When TaBiSe4 (Cm, No. 8) (biaxially strained by +2% in the (100) plane) is calculated with optB88-vdW, the mean density of states in a window of roughly ±0.2 eV centred on EF is 0.342 states/eV per atom, the strain energy Es is 6.611 meV/atom and the average in-plane normal stress (+ tensile, − compressive) is 1.879 GPa.

We ran PBEsol on an ultrathin sheet of Sn3S4Se2 (in-plane strain: +1%, biaxial) (remark: doubtful) and found that its conduction band minimum below the vacuum level is 5.17 eV.

When Y2GeSiO7 (Cm) is calculated with revPBE (remark: doubtful: it includes the strain energy of another functional's geometry), the formation energy per atom is -2.72 eV per atom.

We ran LDA on PtRu2 (C2/c, No. 15) and found that its mean density of states in a window of roughly ±0.2 eV centred on EF is 1.059 states/eV per atom.

When InP (P63mc) is measured, the band gap is 1.42 eV (nanostructure, 300 K, photoluminescence). When wurtzite InP (P63mc) (+2.25% shear strain between [11-20] and [1-100]) is calculated with B3PW91, the calculated bandgap is 1.42 eV.

When ordered CdS0.5Se0.5 (P-4m2, No. 115) (biaxially strained by -3.6% in the (001) plane) is calculated with Stillinger-Weber (force field), the V/N is 25.1 Å³/atom.

We ran r2SCAN on rutile MoO2 (P42/mnm, No. 136) and found that its wavenumber of the lowest-lying optical phonon at the Brillouin zone centre (negative if imaginary) is 160.4 cm⁻¹.

When PdBe5 (F-43m, No. 216) is calculated with BLYP, the mean density of states in a window of roughly ±0.2 eV centred on EF is 0.164 states/eV per atom.

We ran PBEsol on ordered Zr0.5Ti0.5Si (Pmc21, No. 26) (uniaxially strained by -0.5% along [001]) and found that its V/N is 16.0 Å³/atom.

When unstrained ZnF2 (P42/mnm) is measured, the band gap is 7.0 eV. When rutile ZnF2 (P42/mnm, No. 136) (uniaxially strained by +1.6% along [100]) is calculated with HSE06@PBE, the calculated min. direct gap is 6.105 eV.

We ran PBEsol on tetragonal WO3 (P4/nmm, No. 129) and found that its Hill shear modulus is 99.10 GPa, its VRH Young's modulus is 252.1 GPa, its relative total energy (P6/mmm phase taken as zero) is -18.73 meV/atom, its Poisson's ratio (Hill) is 0.272 and its longitudinal acoustic velocity (polycrystalline average) is 6.770 km/s.

We ran PBEsol on Al2CoMn (P4/mmm, No. 123) (biaxially strained by +1.2% in the (110) plane) and found that its V/N is 11.9 Å³/atom.